DFT results

In experiments on CaWO4 (I41/a), the shear modulus is 37 GPa and the Young's modulus is 96 GPa. In experiments on CaWO4 (tetragonal, I41/a), the Poisson's ratio is 0.293 (295 K, Hill average of measured adiabatic single-crystal elastic constants), the longitudinal speed of sound is 4.697 km/s (293 K, Hill average of single-crystal elastic constants) and the transverse speed of sound is 2.466 km/s (293 K, Hill average of single-crystal elastic constants).
Q: What does PET-OMAD-S (machine-learned potential) give for CaWO4 [#141]?
A: The G_VRH is 27.21 GPa, the VRH Young's modulus is 73.01 GPa, the relative energy E_rel (reference: I41/a structure) is 50.18 meV atom⁻¹, the Poisson's ratio (Hill) is 0.341, the speed of sound (longitudinal, polycrystalline) is 4.601 km/s and the speed of sound (shear waves, polycrystal) is 2.258 km/s.

Q: What does GGA-PBEsol give for In6N3PAs2 [#157] (P = 4 GPa) (remark: without LO-TO splitting)?
A: The highest Γ-point phonon frequency is 512 cm-1.

Task: estimate the MS-B86bl result for Ti2NbC2Si [#187].
Answer: formation energy per atom -0.78 eV atom⁻¹

Task: estimate the HSE06 hybrid DFT result for Li4HfPtO6 [#5].
Answer: CBM effective mass 2.06 m_0

Q: What does GGA-PBEsol give for Sr2Ca2Cd2As2SbP [#8] (remark: doubtful)?
A: The static relative permittivity is 18.7.

Q: What does r2SCAN meta-GGA give for Li2SnGeSe2S2 [#8]?
A: The reciprocal of the direction-averaged inverse hole effective mass is 0.512 m_0 and the frequency of the highest optical mode at Γ in the computed cell is 367.0 cm-1.

Q: What does Stillinger-Weber (force field) give for Cd4SSe3 [Pmn21] (at 4.5 GPa)?
A: The lowest optical phonon frequency at Γ (imaginary shown as negative) is 78.78 cm-1.

Q: What does PET-OMat-S (machine-learned potential) give for V3Au2 [#139]?
A: The bulk modulus K is 161 GPa.

Measurements on MnPt3 (Pm-3m) find a volume of 14.83 Å³/atom (diffraction).
Q: What does DFT-LDA give for L12 MnPt3 [Pm-3m]?
A: The mean atomic volume is 14.2 A^3/atom.

Q: What does SCAN+rVV10 give for Ga4P3As [R-3m]?
A: The density of states within about 0.2 eV of the Fermi energy is 0.439 states/eV per atom.

Task: estimate the r2SCAN+rVV10 result for WCo3Al2 [#123] (biaxially strained by +1.5% in the (001) plane).
Answer: mean atomic volume 11.9 A^3/atom

Task: estimate the r2SCAN meta-GGA result for BaZrS3 [#65].
Answer: mean atomic volume 25.6 A^3/atom

Task: estimate the HSE06 hybrid DFT result for MgZn4Se3Te2 [#160] (biaxially strained by +2% in the (0001) plane).
Answer: computed lowest direct bandgap 1.568 eV, elastic strain energy 6.415 meV atom⁻¹ and mean in-plane stress σ∥ (positive = tensile) 1.902 GPa

Q: What does PBE0+SOC give for Zn2TiSnO6 [#146] (cell parameters taken from Zn2TiGeO6)?
A: The lowest optical phonon frequency at Γ (imaginary shown as negative) is 132.5 cm-1.

Measurements on Fe3Ga (Pm-3m) find a volume of 12.45 Å³/atom (diffraction).
Q: What does HSEsol give for L12 Fe3Ga [Pm-3m]?
A: The mean atomic volume is 12.2 A^3/atom.

Task: estimate the GGA-PBEsol result for Ga2B4As3Sb3 [#156].
Answer: formation energy per atom 0.16 eV atom⁻¹

Task: estimate the HSE06 hybrid DFT result for ZrCu6Al [#123] (cell parameters taken from ZrNi6Al).
Answer: computed band gap Eg 0.00 eV

Task: estimate the r2SCAN meta-GGA result for BeMg3Te4 [#215].
Answer: crystallographic density Dx 3.998 g cm⁻³, mean nearest-neighbor separation 2.612 Å, a 6.266 Å and mean Mg–neighbor distance (4 nearest neighbors) 2.790 Å

Task: estimate the r2SCAN meta-GGA result for CaSc2ZrO6 [#146] (P = 2.5 GPa).
Answer: lowest optical phonon frequency at Γ (imaginary shown as negative) 180.7 cm-1, ⟨ε∞⟩ 4.181, n∞ (orientational average) 2.045 and extraordinary minus ordinary refractive index -0.069

Q: What does r2SCAN meta-GGA give for HfTiRuPtSb2 [Cc] (+0.8% uniaxial strain along [010])?
A: The computed band gap Eg is 1.13 eV.

Task: estimate the MACE-MPA-0 (machine-learned potential) result for TiPt4Al [#65].
Answer: mean atomic volume 15.3 A^3/atom

Q: What does r2SCAN+D3(BJ) give for GaBr2I [C2/m] (at 1 GPa)?
A: The mean atomic volume is 34.4 A^3/atom.

Task: estimate the HSE06 hybrid DFT result for Sc2PBi [#194] (P = 1 GPa).
Answer: lowest optical phonon frequency at Γ (imaginary shown as negative) 61.23 cm-1

Task: estimate the r2SCAN meta-GGA result for Mg3Y2Sc [P4/mmm].
Answer: density of states within about 0.2 eV of the Fermi energy 1.160 states/eV per atom, direction-averaged Drude plasma frequency 3.864 eV, basal-plane Drude plasma energy ħω_p 3.947 eV, bare c-axis plasma frequency ωp,c 3.692 eV, direction-averaged ρλ 12.88 10⁻¹⁶ Ω m² and ρλ figure of merit for basal-plane transport 12.08 10⁻¹⁶ Ω m²

Q: What does HSE06 hybrid DFT give for CsKTa2O6 [#225]?
A: The mean atomic volume is 13.2 A^3/atom.

Task: estimate the r2SCANh result for ordered Sn0.25Si0.75 [#156] (under uniaxial strain of -2% in the [0001] direction) (remark: doubtful).
Answer: computed band gap Eg 0.58 eV

Task: estimate the HISS result for Li2PdF3Cl [#38] (remark: doubtful).
Answer: reciprocal of the direction-averaged inverse hole effective mass 0.941 m_0

Task: estimate the r2SCAN meta-GGA result for HgZn3S3Se [R3m].
Answer: CBM effective mass 0.14 m_0

Task: estimate the r2SCAN meta-GGA result for HfCuAl [#129].
Answer: mean atomic volume 16.5 A^3/atom

When Bi2Se2Te (alloy, R-3m) is measured, the band gap is 0.25 eV (ARPES at 10-80 K).
Q: What does GAM give for Bi2Se2Te [#71]?
A: The computed band gap Eg is 0.54 eV.

Task: estimate the r2SCAN meta-GGA result for LuOs2Al2B [#123].
Answer: formation energy per atom -0.52 eV atom⁻¹

Task: estimate the GGA-PBEsol result for Fe3Mo3Pt2 [#155].
Answer: lowest optical phonon frequency at Γ (imaginary shown as negative) 69.70 cm-1